DFT results

Task: estimate the SevenNet-l3i5 (machine-learned potential) result for HfTa<sub>3</sub>O<sub>8</sub> [C2/m].
Answer: B<sub>0</sub> 239 GPa

Task: estimate the LDA result for TiMoCo4 [F-43m].
Answer: volume 11.4 Å3/atom

Q: What does PBE give for LaNbO<sub>4</sub> (lanthanum orthoniobate) [Pmc2<sub>1</sub>] (using the YNbO<sub>4</sub> cell parameters)?
A: The reciprocal of the direction-averaged inverse hole effective mass is 1.271 m_0.

Task: estimate the LAK result for hexagonal tungstia [P6/mmm].
Answer: volume 15.2 Å3/atom
As measured, WO3 (P6/mmm) has a volume of 14.99 Å³/atom (diffraction).

Q: What does LDA give for D019 Fe3Sn [P63/mmc] (+1% biaxial strain in the (0001) plane)?
A: The density of electronic states g(E) within roughly 0.2 eV on either side of the Fermi level is 0.748 states/eV per atom, the spin polarization near the Fermi level is -4.69 % and the highest spin moment of any atom is 2.228 Bohr magnetons.
Measurements on unstrained Fe3Sn (P63/mmc) find an ordered moment of 2.27 μB (single crystal, for Fe, 2 K, SQUID saturation magnetisation per Fe).

Q: What does PBEsol give for InGa<sub>2</sub>N<sub>3</sub> [Cm]?
A: The volume is 12.6 Å3/atom.

Task: estimate the PBEsol result for AgCl (silver monochloride) [I4<sub>1</sub>/amd].
Answer: volume 23.4 Å3/atom
Experimentally, AgCl (Fm-3m) has a volume of 21.33 Å³/atom (diffraction).

Task: estimate the LDA result for wurtzite cadmium monosulfide [P6<sub>3</sub>mc].
Answer: reciprocal of the direction-averaged inverse hole effective mass 0.275 m_0
Measurements on it find a hole mass of 0.8 m_e (wurtzite).

Task: estimate the LDA result for PtNi<sub>3</sub>Si<sub>4</sub> [R3] (pressure: 6 GPa).
Answer: volume 11.5 Å3/atom

Q: What does PBEsol give for ScAuSi [P-6m2] ((0001) biaxial strain, ε = -1%)?
A: The computed energy band gap is 0.00 eV.

Q: What does SevenNet-l3i5 (machine-learned potential) give for ordered Ge<sub>0.5</sub>Sn<sub>0.5</sub>O [P4mm] (remark: doubtful: it includes the strain energy of another functional's geometry)?
A: The E<sub>form</sub> is -1.13 eV atom⁻¹.

Task: estimate the r2SCAN+rVV10 result for VPtTe<sub>4</sub> [P2/m] (pressure: 4 GPa).
Answer: density of electronic states g(E) within roughly 0.2 eV on either side of the Fermi level 0.411 states/eV per atom, spin polarization near the Fermi level 24.95 % and highest spin moment of any atom 1.820 Bohr magnetons